Within OFR2, HfRuRh2B in P4/mmm, no. 123 is found to have a cell volume per atom of 13.6 Å³ per atom.

Within PBEsol, SrY2F8 in C2/m (-1% uniaxial strain along [001]) is found to have a relative permittivity εr (electronic contribution, averaged over directions) of 2.575 and a n_avg (long-wavelength limit, mean over directions) of 1.605.

Within PBEsol, Pt2CuZn5 in I4/mmm, no. 139 is found to have a B0 of 160 GPa.

Within PET-OMat-S (machine-learned potential), NbPd2 in Immm, no. 71 (external pressure of 4 GPa) is found to have a cell volume per atom of 15.6 Å³ per atom.

Within EAM (force field), TiNiCuAl in F-43m, no. 216 (biaxial ε∥ = -1%, (001) plane) (remark: without LO-TO splitting) is found to have a top zone-centre optical mode of 257 cm⁻¹.

Within PBEsol, Sr2Pb in Fm-3m is found to have an effective mass of electrons of 0.10 m_0.

Within HSE06, Sc6CoNi3Zn2 in I4mm (+1.6% biaxial strain in the (001) plane) is found to have a calculated E_gap of 0.00 eV.

Ga2AlP3 in I-4m2 was studied in GW (G0W0 from r2SCAN), where its calculated E_gap equals 2.28 eV.

Within r2SCAN, CrB2 in R-3m, no. 166 is found to have a crystallographic density Dx of 5.265 g/cm3, a nearest-neighbor distance averaged over all atoms of 1.851 Å, a cell length a of 2.904 Å, a c-axis lattice parameter of 19.08 Å and a ⟨dNN⟩ (Cr site, 10-fold coordination) of 2.189 Å. When CrB2 (P6/mmm) is measured, the density is 5.2 g/cm³.

Within AM05, ThCr2Si2-type LaCo2P2 in I4/mmm, no. 139 is found to have a density of states within about 0.2 eV of the Fermi energy of 0.750 states/eV per atom, a spin polarization ratio near the Fermi energy of 31.95 % and a maximum spin magnetic moment on a single atom of 0.448 Bohr magnetons. Measurements on LaCo2P2 (I4/mmm) find an ordered moment of 0.44 μB (tetragonal ThCr2Si2-type, for Co, neutron powder diffraction).

ordered Zn0.5Hg0.5Se in P3m1, no. 156 was studied in PBEsol, where its E_f equals -0.41 eV/atom.

Within SG4, MgPt6Cu in Fm-3m, no. 225 is found to have a longitudinal wave velocity of the polycrystalline aggregate of 4.481 km/s, an aggregate shear-wave velocity VS of 2.256 km/s and a Debye temperature from elastic wave velocities of 308.6 K.